Compound & Space group & System & Method & Calculated minimum direct band gap [eV] & experimental value \\
\hline
MgGeSi2O6 & No. 146 & on the lattice of MgGeTi2O6 & DFT (PBE) & 2.580 & - \\
Ga4ScYN6 & No. 8 & - & GW (G0W0@PBE) & 3.559 & - \\
NbTaRb2O6 & No. 225 & on the lattice of K2TaNbO6 & SCAN & 2.269 & - \\
TaLaMg2O6 & No. 148 & - & MS2 & 4.551 & - \\
Sc2PbTe4 & - & freestanding sheet & HSEsol & 1.989 & - \\
zincblende tin monocarbide & - & - & GW (G0W0@LDA) & 1.398 & - \\
Ga5AlP4As2 & P3m1 & +0.8% uniaxial strain along [11-20] & WC & 0.724 & - \\
1T-hafnium(IV) selenide & No. 164 & +1.5% shear strain between [11-20] and [0001] & GW (G0W0@PBE) & 2.101 & unstrained HfSe2 (1T, P-3m1): smallest direct gap = 2.02 eV (reflectivity) \\